Simulation summary

compound	space group	case	measured	method	remark	result
In4AsP2N	P-42m	-	-	GFN1-xTB (tight binding)	-	volume 24.3 Å³ per atom
Ti3NbAl2C2	P3m1	-	-	rSCAN	-	density of states within about 0.4 eV of the Fermi level 0.354 states/eV per atom
hafnium zirconium nitride (HfZrN2)	P-6m2	-	-	DFT-PBE	-	density of states within about 0.4 eV of the Fermi level 0.258 states/eV per atom
HfTiGe2Si2(110) surface	F222	8.6 Å thick	-	DFT (LDA)	-	work function 4.05 eV
BeCd2Te3	Imm2	-	-	DFT-PBEsol	doubtful	mean electronic relative permittivity 8.511; long-wavelength refractive index (mean over directions) 2.917
In3GaSe3S	Cm	-	-	r²SCAN+D4	doubtful: it includes the strain energy of another functional's geometry	formation energy -0.67 eV per atom
rock-salt aluminum arsenide(110) surface	-	13.0 Å thick	-	DFT-PBEsol	-	mean distance to the nearest neighbour 2.570 Å; distance between the film's outermost nuclei 11.37 Å; shortest distance between two atoms 2.502 Å
chalcopyrite copper aluminum telluride(110) surface	-	8.5 Å thick	-	DFT-PBEsol	-	mean distance to the nearest neighbour 2.536 Å; distance between the film's outermost nuclei 7.148 Å; shortest distance between two atoms 2.487 Å
magnesium cadmium selenide (MgCdSe2)	R3m	(11-20) surface plane, 8.6 Å thick	-	HSE06@PBE	-	calculated smallest direct gap 2.808 eV
fct PtFe(110) surface	-	7.6 Å thick	-	DFT-PBEsol	-	mean distance to the nearest neighbour 2.619 Å; distance between the film's outermost nuclei 5.652 Å; shortest distance between two atoms 2.618 Å
LiTi3S6	P-3m1	Pb substituting for Ti (site 2 of 2), 1 in 9	-	DFT-PBE	-	density of states within about 0.4 eV of the Fermi level 0.432 states/eV per atom
Th-Tl compound ThTl3	Pm-3m	-	-	r²SCAN+SOC	doubtful	density of states within about 0.2 eV of the Fermi level 0.731 states/eV per atom; mean Fermi velocity 4.640 10⁵ m/s
Ag-Co-Sn compound Ag2CoSn	P4/nmm	-	-	DFT-PBE	-	density of states within about 0.2 eV of the Fermi level 0.444 states/eV per atom
AlBN2(11-20) surface	P3m1	8.6 Å thick	-	r²SCAN+rVV10	-	calculated band gap 3.09 eV
indium gallium selenide (In3GaSe4)	P2_1/m	two-dimensional (2D) nanosheet, thickness 1 layer	-	PBE+D3(BJ)	-	cleavage energy 0.29 J/m²
α-V2O5	Pmmn	sheet, 1 layer	V2O5 (Pmmn): electron affinity 6.46 eV	PBE+D3(BJ)	-	electron affinity 6.76 eV
mercury zinc telluride (HgZn2Te3)	P3m1	(11-20) surface plane, 8.8 Å thick	-	HSE06@PBE	-	calculated smallest direct gap 2.034 eV
baddeleyite-type hafnia	-	F(O) defect (4-fold site), 12.5% F doping	-	DFT-PBEsol	-	lattice constant a 5.162 Å; lattice constant b 5.176 Å; lattice constant c 5.340 Å; mean distance from the doped site to its 4 nearest neighbours 2.328 Å; change in volume per atom 3.079 %
BeGeAs2	R3m	(11-20) surface, 5.7 Å film	-	PBE+D3(BJ)	-	density of states within about 0.2 eV of the Fermi level 0.275 states/eV per atom
hafnium tantalum carbide (HfTa2C3)	P-3m1	neutral V(Hf) defect, 24-atom cell, chemical potentials of the pure elements	-	MACE-MPA-0 (machine-learned potential)	-	formation energy 5.88 eV
BaTiO3	Amm2	neutral O vacancy (next to 1 Ti), under -1.6% of biaxial strain in the (001) plane, 30-atom cell	-	DFT-PBEsol	-	largest shift of a host atom 0.270 Å
SnSiGe2	P63mc	(10-10) surface, 7.1 Å film, hydrogen-capped	-	DFT-PBE	-	electron affinity 3.76 eV
Pb2Bi2Te5	P-3m1	-	a = 4.46, c = 17.5 Å (hexagonal)	r²SCAN+rVV10	-	lattice constant a 4.455 Å; lattice constant c 18.43 Å
B3 aluminium phosphide(110) surface	-	13.5 Å thick	-	PET-OMat-S (machine-learned potential)	-	surface energy 0.89 J/m²
YOI (yttrium oxyiodide)	P4/nmm	two-dimensional (2D) nanosheet, 2-layer stack	-	DFT-PBEsol	-	ionization potential 6.28 eV
SnSi4GeN8	Pm	-	-	PET-OMat-S+D3(BJ) (machine-learned potential)	-	formation energy -0.79 eV per atom
MgSiN2 (magnesium silicon nitride)	R3m	-	-	PET-OMAD-S+D3(BJ) (machine-learned potential)	-	volume 10.7 Å³ per atom
rock-salt hafnium mononitride	Fm-3m	C(N) defect, 1 in every 16 substituted	-	DFT-PBE	-	substitution energy 0.98 eV
Hg3Zn3Te5Se	P31m	-	-	DFT-PBE	-	formation energy -0.40 eV per atom
tungsten molybdenum selenide (WMoSe4)	Pmma	two-dimensional (2D) nanosheet, thickness 1 layer	-	HSE06@PBE	-	electron affinity 3.43 eV
B2 nickel monoaluminide(110) surface	-	16.4 Å thick	work function 4.81 eV (CsCl structure (B2), (110) face, photoemission low-energy cutoff)	DFT-r2SCAN	-	work function 4.86 eV
HfSnS2Se2	Pm	-	-	DFT (LDA)	doubtful: it includes the strain energy of another functional's geometry	formation energy -0.90 eV per atom